First-principles data

Hf6Ga2N (P-3m1); rev-vdW-DF2 (remark: doubtful: it includes the strain energy of another functional's geometry); formation energy -0.63 eV/atom
AlHf4C2Se (No. 187); r²SCAN+SOC (remark: doubtful: it includes the strain energy of another functional's geometry); formation energy -1.05 eV/atom
Ta3TeS (No. 63); SevenNet-0 (machine-learned potential) (remark: doubtful: it includes the strain energy of another functional's geometry); formation energy -0.55 eV/atom
Al3Zn6Sr3SiGe2 (No. 5); DFT-r2SCAN; formation energy -0.39 eV/atom
SnCaBaAsP (No. 36); MACE-MPA-0 (machine-learned potential); formation energy -0.84 eV/atom
Ta4VHfSi4 (No. 83); DFT-r2SCAN; formation energy -0.61 eV/atom
Y3CuO (Cmcm); MACE-MPA-0 (machine-learned potential); formation energy -1.29 eV/atom
Ba6Mg6AsP5H6 (P31m); DFT-r2SCAN; formation energy -0.97 eV/atom
HfSc5N6 (No. 12); BEEF-vdW (remark: doubtful: it includes the strain energy of another functional's geometry); formation energy -1.92 eV/atom
GaZn3Y4 (No. 166); r²SCAN-L (remark: doubtful: it includes the strain energy of another functional's geometry); formation energy -0.45 eV/atom
Hf4AlC3 (P63/mmc); DFT-HSE06; formation energy -0.95 eV/atom
Zn3BeTeS3 (No. 160); PET-MAD-S 1.6 (machine-learned potential); formation energy -0.88 eV/atom
Cu2Ni2Ru (No. 166); WC (remark: doubtful: it includes the strain energy of another functional's geometry); formation energy 0.09 eV/atom
ordered BeZnTe0.5S1.5 (No. 8); DFT (LDA) (remark: doubtful: it includes the strain energy of another functional's geometry); formation energy -0.75 eV/atom
Ti2HfTe6 (No. 162); r²SCAN+D3(BJ); formation energy -0.87 eV/atom
In2AlGaSSe3 (Pm); r²SCAN+D3(BJ); formation energy -0.74 eV/atom
Sn4Cu4PdNi7 (No. 47); MS1 (remark: doubtful: it includes the strain energy of another functional's geometry); formation energy -0.13 eV/atom
Cd2Hg2STe3 (R3m); DFT-r2SCAN; formation energy -0.37 eV/atom
AuSn (Pnma); PET-OMat-S (machine-learned potential); formation energy -0.18 eV/atom [expt.: AuSn (P63/mmc): formation enthalpy -30.5 kJ/mol (at 273 K, by metal solution calorimetry)]
Ca3Pd2Ag (P4/mmm); PET-OMat-S (machine-learned potential); formation energy -0.57 eV/atom
ordered Mg0.2Cd0.8O (No. 139); MACE-MPA-0 (machine-learned potential); formation energy -1.44 eV/atom
Bi2ZnBa2 (No. 36); DFT-HSE06; formation energy -0.87 eV/atom
Cu2PtY3Cd3 (No. 189); DFT-PBEsol; formation energy -0.47 eV/atom
ZrHf2Sc2 (No. 166); optB88-vdW (remark: doubtful: it includes the strain energy of another functional's geometry); formation energy 0.03 eV/atom